DFT results

| Compound | Symmetry | expt. | Functional | Remark | Result |
|---|---|---|---|---|---|
| NdScO3 | Pnma | NdScO3 (Pnma): band gap = 5.52 eV (film, ellipsometry) | HSEsol | 4f levels left out | theoretical smallest valence-to-conduction band separation at the same k-point 6.17 eV |
| lacunar spinel GaNb₄S₈ | - | a = 10.02 Å (X-ray diffraction) | revPBE+D3 | - | length of lattice vector a 9.849 angstrom |